DFT results

Formula; Symmetry; System; experiment; Functional; Enthalpy of formation [eV atom⁻¹]
Ta4W3C6 (tantalum tungsten carbide); No. 146; -; -; r²SCAN; -0.32
NaPt4Si4 (sodium platinum silicide); No. 97; spin polarization neglected; -; r²SCAN; -0.55
HgMo3Te3; P63/m; -; -; r²SCAN; -0.21
SrIr2P2 (strontium iridium phosphide); No. 62; -; -; r²SCAN+rVV10; -0.79
KLiTa2W16Se6S30; No. 164; -; -; r²SCAN+rVV10; -0.94
intermetallic YHfPd6; No. 166; -; -; r²SCAN; -0.89
Ba2Sr3Sc4Rh2Si2O10; I4/mmm; -; -; GGA-PBEsol; -2.77
La2AgSbO6; P21/c; -; -; r²SCAN; -2.51
NiTeO3; No. 62; -; -; r²SCAN+U; -1.18
BaNb2O6 (barium niobium oxide); No. 147; -; -; HSE; -2.97
MgScGaTiO6; No. 10; -; -; r²SCAN; -3.05
intermetallic NaPt2Cu3; No. 191; -; -; r²SCAN; -0.11
Zr3ReN6 (zirconium rhenium nitride); No. 36; -; -; r²SCAN; -1.23
Ca3Y2Hf7In2Te5; I4/mmm; -; -; GGA-PBEsol; -0.87
Ni3Ge2Si; P21/c; -; -; r²SCAN; -0.33
SnF3 (tin fluoride); No. 148; -; -; r²SCAN; -2.58
Sc8B8N3Cl; No. 160; -; -; r²SCAN; -1.33
KBaAlTe3 (potassium barium aluminum telluride); No. 62; -; -; r²SCAN+rVV10; -1.32
intermetallic Ti2Ir2PtZn; No. 12; -; -; GGA-PBEsol; -0.78
Ta2CBi2; No. 166; -; -; r²SCAN+rVV10; -0.25
CsSi (cesium silicide); No. 142; -; -; r²SCAN+rVV10; -0.19
CoNiB2; Amm2; -; -; r²SCAN; -0.25
intermetallic Dy5Tm3Ir2In2; No. 216; -; -; r²SCAN; -0.69
intermetallic BaAg5; No. 191; -; -; r²SCAN; -0.16
TiVSb4; P4/mcc; -; -; r²SCAN; -0.25
Ti6TeS14; No. 148; -; -; HSE06+D3; -1.19
Rh5Cd2SiB2; No. 10; spin polarization neglected; -; r²SCAN; -0.40
intermetallic LaGa2; No. 191; -; formation enthalpy -207 kJ/mol (298.15 K, liquid gallium solution calorimetry); r²SCAN; -0.82
intermetallic Li7Pt2Ag9Sn6; No. 156; -; -; r²SCAN; -0.31
intermetallic IrZn; No. 187; -; -; r²SCAN; -0.22
Sr16BeCr7W8O48; No. 5; -; -; r²SCAN+U; -2.79
NaSc5N5; P4/mmm; -; -; r²SCAN; -1.85